{"formula": "(11-20) KBiSe2 surface", "sg": "R3m", "case": "6.3 Å film", "xc": "GW (G0W0 from r²SCAN)", "calculated VBM–CBM gap [eV]": 2.81, "experiment": "KBiSe2 (R-3m): optical gap 1.09 eV (at room temperature, by diffuse reflectance, on a powder)"}
{"formula": "Ca2Ir2GaSi", "sg": "P4mm", "xc": "LDA", "calculated VBM–CBM gap [eV]": 0.00}
{"formula": "Pd8CdAu7Bi2", "sg": "Cm", "xc": "PBEsol", "calculated VBM–CBM gap [eV]": 0.00}
{"formula": "KCd2F5", "sg": "Immm", "case": "(100) surface, 8.7 Å film", "xc": "PBEsol", "calculated VBM–CBM gap [eV]": 3.22}